First-principles data

LaO2TeTi [#123] | MACE-MPA-0 (machine-learned potential) (remark: without LO-TO splitting) | highest zone-center phonon frequency: 319 cm⁻¹
In2Ga2AlP5 [R3m], at 1.5 GPa | PBE+D3(BJ) | hole mass (harmonic mean over directions): 0.227 m_e
ZrTaSi2 (zirconium tantalum silicide) [#47] | PET-OMAD-S (machine-learned potential) | shear modulus (Hill average): 54.09 GPa | Young's modulus (Hill average): 145.3 GPa | Poisson's ratio (Hill average): 0.343 | longitudinal speed of sound in a polycrystal: 5.228 km/s | transverse speed of sound in a polycrystal: 2.554 km/s | elastic Debye temperature: 335.9 K
Cd2O6SiTi [#225], with the lattice vectors of Ca2TiSiO6 | r2SCAN meta-GGA | mean distance to the nearest neighbour: 1.958 Å | mean distance from the Cd site to its 12 nearest neighbours: 2.622 Å
HfPtS4 (hafnium platinum sulfide) [#10] | GGA-PBE | calculated smallest direct gap: 0.912 eV
La3ScAl2O9 (lanthanum scandium aluminum oxide) [#123] | GGA-PBE | volume: 11.9 Å³ per atom
SnSi5C6 [P31m] | HSE06@PBE | calculated band gap: 3.35 eV
gold (Au), 6 GPa | SevenNet-l3i5 (machine-learned potential) | volume: 17.4 Å³ per atom [measured: Au (Fm-3m) at ambient pressure: volume = 16.88 Å³/atom (293 K, diffraction)]